Al2SbAs (space group R3m) | r²SCAN | atomic volume: 26.1 Å^3/atom
Zr2GeSiO8 (space group I-4) | r2SCAN+D3(BJ) | atomic volume: 10.1 Å^3/atom
Sb3Ga3P2As4 (space group Cm) | GGA-PBE | atomic volume: 25.0 Å^3/atom
ZrGa2-type TiAl2 | PET-OMAD-S (machine-learned potential) | atomic volume: 15.6 Å^3/atom [measured: volume = 16.09 Å³/atom (diffraction)]
ZnCdSc4O8 (space group R3m) | MACE-MPA-0 (machine-learned potential) | atomic volume: 13.1 Å^3/atom
CoV2Se4 (space group C2/m) | GGA-PBEsol | atomic volume: 16.0 Å^3/atom
Ba4Y2ScInSe10 (space group Cm) | GGA-PBEsol | atomic volume: 28.5 Å^3/atom
AuCl (space group I4_1/amd) | r²SCAN | atomic volume: 25.9 Å^3/atom
Cd2Zn3S4Se (space group R3m) | PET-OMat-S+D3(BJ) (machine-learned potential) | atomic volume: 22.3 Å^3/atom
ZrSSe (space group R3m) | LDA | atomic volume: 22.1 Å^3/atom
AlB2-type CrB2 (space group P6/mmm) | GGA-PBEsol | atomic volume: 7.4 Å^3/atom [measured: volume = 7.82 Å³/atom (diffraction)]
HfTi3O8 (space group Immm) | PBE+U+D3(BJ) | atomic volume: 11.1 Å^3/atom
zinc-blende InSb (space group F-43m) | GGA-PBE | atomic volume: 36.5 Å^3/atom [measured: volume = 33.98 Å³/atom (diffraction)]
Na3Ba3BiP2 (space group P-6) | SevenNet-l3i5 (machine-learned potential) | atomic volume: 32.2 Å^3/atom
GaScAl2O6 (space group R3) | SevenNet-0 (machine-learned potential) | atomic volume: 9.8 Å^3/atom
BNbO4 (space group I41/amd) | MACE-MPA-0 (machine-learned potential) | atomic volume: 9.2 Å^3/atom [measured: volume = 8.81 Å³/atom (diffraction)]
Si2CSn (space group I-42d) | r2SCAN+D3(BJ) | atomic volume: 16.8 Å^3/atom
zinc-blende BP | GGA-PBEsol | atomic volume: 11.6 Å^3/atom [measured: volume = 11.68 Å³/atom (diffraction)]
Co2Pd (space group P-3m1) | MEAM (force field) | atomic volume: 12.5 Å^3/atom
LiVF3 (space group R3c) | GGA-PBEsol | atomic volume: 10.7 Å^3/atom
PdSe2 (space group Pa-3) | MACE-MPA-0 (machine-learned potential) | atomic volume: 20.4 Å^3/atom [measured: PdSe2 (Pbca): volume = 21.20 Å³/atom (diffraction)]
corundum-type In2O3 (space group R-3c) | r²SCAN | atomic volume: 12.8 Å^3/atom [measured: volume = 12.61 Å³/atom (diffraction)]
ScNbAlGaSb2 (space group Cm) | MACE-MPA-0 (machine-learned potential) | atomic volume: 20.0 Å^3/atom
AlBP2 (space group P-4m2) | CHGNet 0.3.0 (machine-learned potential) | atomic volume: 16.0 Å^3/atom
chalcopyrite AgGaS2 (space group I-42d) | r²SCAN | atomic volume: 21.5 Å^3/atom [measured: volume = 21.15 Å³/atom (diffraction)]
Sb2Se3 (space group Pnma) | MACE-MPA-0+D3(BJ) (machine-learned potential) | atomic volume: 27.4 Å^3/atom [measured: volume = 27.09 Å³/atom (diffraction)]
dhcp Al (space group P63/mmc) | EAM (force field) | atomic volume: 16.6 Å^3/atom [measured: Al (Fm-3m): volume = 16.60 Å³/atom (diffraction)]
BaSrTiNbO6 (space group F-43m) | GGA-PBEsol | atomic volume: 12.8 Å^3/atom
KNO3 phase IV (space group Pnma) | PBEsol+D3 | atomic volume: 15.0 Å^3/atom [measured: volume = 15.96 Å³/atom (298 K, diffraction)]
Sr3Zn6As2PSb3 (space group P31m) | GGA-PBEsol | atomic volume: 23.8 Å^3/atom
CdCl2-type CoCl2 (space group R-3m) | r2SCAN+rVV10 | atomic volume: 20.5 Å^3/atom [measured: volume = 21.09 Å³/atom (diffraction)]
Ga2Al3InP4As2 (space group Cm) | r²SCAN | atomic volume: 22.0 Å^3/atom